Calculated properties

1. LaLuSc2O6 (Pm, no. 6): r2SCAN calculated E_gap 3.7 eV
2. Y2ScGaN4 (R-3m, no. 166): HSE06 calculated E_gap 1.6 eV
3. SnZnS2 (P-6m2, no. 187), external pressure of 1.5 GPa: HSE06@PBE calculated E_gap 0.8 eV
4. pre-perovskite PbTiO3 (I4/m): HSE06 calculated E_gap 3.7 eV
5. BaSnS2 (P21/c, no. 14), uniaxial strain ε = -1% along [010]: HSE06@PBE calculated E_gap 2.3 eV [experiment: unstrained BaSnS2 (monoclinic, P21/c): band gap 2.4 eV]
6. ordered Hf0.5Zr0.5Cl4 (P2, no. 3), +1.5% equibiaxial strain in (001): PBE+D3(BJ) calculated E_gap 3.6 eV
7. Mg3Zn3W2N8 (Pm), +3% biaxial strain in the (001) plane, other dimensions held: HSE06@PBE calculated E_gap 3.9 eV
8. AgZn2InSe4 (I-42m, no. 121): PBE calculated E_gap 0.4 eV
9. Ga3AlN3Sb (P3m1): r2SCAN calculated E_gap 0.0 eV
10. Mn2HgS3 (Imm2, no. 44), ferromagnetic: LDA calculated E_gap 0.0 eV
11. HfZrTi2Se8 (P3m1): rev-vdW-DF2 calculated E_gap 0.0 eV
12. HfWMo2N4 (P2/m), +1.5% biaxial strain in the (100) plane: vdW-DF-cx calculated E_gap 0.0 eV
13. TiGeO4 (Cmmm, no. 65): PBEsol calculated E_gap 1.2 eV
14. wurtzite Si0.5Ge0.5 (P63mc, no. 186): GW (G₀W₀@PBEsol) calculated E_gap 0.9 eV [experiment: Si0.5Ge0.5 (alloy, amorphous): optical gap 1.43 eV (film, hydrogenated a-Si,Ge:H, about 50 at.% Ge, magnetron sputtered, Tauc plot)]
15. Sn2OF2 (C2/m), +0.5% biaxial strain in the (001) plane: HSE06@PBE (remark: doubtful: the k-points may have missed a band edge, or a crossing of bands) calculated E_gap 3.3 eV
16. Bi2WO6 (Aea2, no. 41), uniaxial strain ε = -0.8% along [001]: HSE06@PBE calculated E_gap 3.3 eV
17. WMo3S7Te (P3m1), +2% biaxial strain in the (0001) plane: LDA calculated E_gap 0.0 eV
18. ordered Ta0.5Nb0.5Re (C2/m, no. 12): SCAN calculated E_gap 0.0 eV
19. cubic Ca2Sn (Fm-3m): HSE06 calculated E_gap 1.1 eV [experiment: Ca2Sn (Pnma): band gap 0.9 eV (298 K, from conductivity slope or optical absorption edge, not stated which)]
20. Ag2CuSn (Pmm2), +2% uniaxial strain along [010]: PBE calculated E_gap 0.0 eV
21. BaAl2HfO6 (R32, no. 155), external pressure of 4 GPa: HSE06@PBE calculated E_gap 5.0 eV
22. WSSe (P-3m1, no. 164): optB88-vdW calculated E_gap 0.2 eV [experiment: WSSe (P3m1): optical gap 1.84 eV (film, 1 layer, photoluminescence band centre)]
23. w-BN (P63mc), -3% biaxial strain in the (10-10) plane: AM05 calculated E_gap 4.8 eV [experiment: unstrained BN (hexagonal, P63/mmc): band gap 6.4 eV (approximate)]
24. PrBiTe2Cl2 (P4mm), +1% uniaxial strain along [110]: HSE03 (remark: doubtful: the cells may be in different spin or electronic states, so their differences needn't come from the stated change) calculated E_gap 1.4 eV